B20 RuGe, -3% uniaxial strain along [001], other dimensions held
functional: DFT-PBEsol
remark: without LO-TO splitting
top zone-centre optical mode: 314 1/cm

MgCd3S2Se2 (R3m)
functional: DFT-PBEsol
remark: without LO-TO splitting
top zone-centre optical mode: 298 1/cm

CaAgPtGe2 (I-4m2, No. 119)
functional: PET-OMAD-S (machine-learned potential)
remark: without LO-TO splitting
top zone-centre optical mode: 256 1/cm

Cu2AlBSe4 (I-4, No. 82)
functional: HSEsol
remark: without LO-TO splitting
top zone-centre optical mode: 583 1/cm

GaAlNP (P3m1), -1.5% uniaxial strain along [11-20]
functional: SevenNet-l3i5 (machine-learned potential)
remark: without LO-TO splitting
top zone-centre optical mode: 658 1/cm

ordered Pd4Te0.5S0.5 (P-4, No. 81), -2.4% biaxial strain in the (001) plane, other dimensions held
functional: DFT-PBEsol
remark: without LO-TO splitting
top zone-centre optical mode: 324 1/cm

CsRb2Ir3S6 (Cm, No. 8), -2% biaxial strain in the (001) plane
functional: DFT-HSE06
remark: without LO-TO splitting
top zone-centre optical mode: 384 1/cm

ordered Sn0.25Si0.75 (Pmmn, No. 59), -0.75% biaxial strain in the (010) plane
functional: DFT (LDA)
remark: without LO-TO splitting
top zone-centre optical mode: 498 1/cm

Al3BN2P2 (Cm, No. 8), on the lattice of Al3BN2As2
functional: DFT-PBEsol
remark: without LO-TO splitting
top zone-centre optical mode: 733 1/cm

Ni2B (C2/m, No. 12)
functional: PET-OMat-S (machine-learned potential)
remark: without LO-TO splitting
top zone-centre optical mode: 673 1/cm

ordered Rb0.5Li0.5Cl (P4/nmm, No. 129)
functional: PET-OMat-S (machine-learned potential)
remark: without LO-TO splitting
top zone-centre optical mode: 372 1/cm

GaClBrI (P2_1/m, No. 11)
functional: DFT (LDA)
remark: without LO-TO splitting
top zone-centre optical mode: 398 1/cm

CaCuF6 (R-3, No. 148)
functional: SevenNet-l3i5 (machine-learned potential)
remark: without LO-TO splitting
top zone-centre optical mode: 480 1/cm

Nb2V2CN3 (P2/m, No. 10)
functional: DFT-PBEsol
remark: without LO-TO splitting
top zone-centre optical mode: 772 1/cm

CaSc2O4 (Fd-3m, No. 227)
functional: DFT-PBEsol
remark: without LO-TO splitting
top zone-centre optical mode: 624 1/cm

ordered Al0.25Ga0.75S (C2, No. 5)
functional: DFT-HSE06
remark: without LO-TO splitting
top zone-centre optical mode: 438 1/cm

BaSrAl2Ga2O8 (P-3, No. 147), -0.5% biaxial strain in the (0001) plane
functional: DFT-PBEsol
remark: without LO-TO splitting
top zone-centre optical mode: 892 1/cm

Ti2Ag (I4/mmm), -2% uniaxial strain along [100]
functional: EAM (force field)
remark: without LO-TO splitting
top zone-centre optical mode: 242 1/cm

CdZn3Se2Te2 (R3m, No. 160), +2.25% uniaxial strain along [11-20]
functional: DFT-r2SCAN
remark: without LO-TO splitting
top zone-centre optical mode: 222 1/cm

PtAu4 (I4/m), -0.75% biaxial strain in the (100) plane
functional: EAM (force field)
remark: without LO-TO splitting
top zone-centre optical mode: 131 1/cm

Sr2SiF8 (C2/m, No. 12)
functional: DFT (LDA)
remark: without LO-TO splitting
top zone-centre optical mode: 826 1/cm

LuOBr (P4/nmm, No. 129)
functional: DFT-r2SCAN
remark: without LO-TO splitting
top zone-centre optical mode: 581 1/cm

SbO2At (Cmcm), -1% biaxial strain in the (001) plane
functional: rVV10
remark: without LO-TO splitting
top zone-centre optical mode: 617 1/cm

h-BN, +1.5% shear strain between [1-100] and [0001]
functional: rev-vdW-DF2
remark: doubtful: the cell isn't fully relaxed; without LO-TO splitting
top zone-centre optical mode: 1353 1/cm
measured: unstrained BN (hexagonal, AA' stacking, P63/mmc): highest zone-centre phonon = 1366 cm⁻¹ (Raman spectroscopy)